Within SevenNet-l3i5 (machine-learned potential), CoSnO3 (R-3) is found to have a volume of 11.8 Å³/atom.

Within HSE06, NaGaSnO4 (I-4) is found to have a volume of 16.3 Å³/atom.

Within GFN1-xTB (tight binding), tetragonal V4NbC4 (I4/m, No. 87) is found to have a volume of 9.3 Å³/atom.

Within rVV10, rhombohedral TiZrSnSe6 (R3, No. 146) is found to have a volume of 25.4 Å³/atom.

orthorhombic MgAlAsO (Pca21, No. 29) was studied in LDA, where its volume equals 16.1 Å³/atom.

Within PBEsol, ZnO (biaxially strained by -0.75% in the (10-10) plane) is found to have a volume of 11.7 Å³/atom. When unstrained ZnO (P63mc) is measured, the volume is 11.90 Å³/atom (293 K, diffraction).

Within PBEsol, tetragonal AgMnCdAlO4 (I-4, No. 82) is found to have a volume of 13.4 Å³/atom.

Within PET-OMat-S (machine-learned potential), CrB-type ScSi (Cmcm) (at 7.5 GPa) is found to have a volume of 17.0 Å³/atom.